Simulation summary

* VC (No. 63), cell parameters taken from VB: LDA theoretical bandgap 0.00 eV [measured: unstrained VC (NaCl type, Fm-3m): band gap 0 eV (a metal, no gap)]
* r-BN (No. 160), at a pressure of 4 GPa: r2SCAN+rVV10 theoretical bandgap 4.43 eV [measured: BN (3-layer polytype, R3m) at ambient pressure: optical gap 5.95 eV (8 K, micro-photoluminescence)]
* TaNb4W (No. 12): optB88-vdW theoretical bandgap 0.00 eV
* ScCu2Zn (Fm-3m), on the lattice of ScAu2Zn: r2SCAN theoretical bandgap 0.00 eV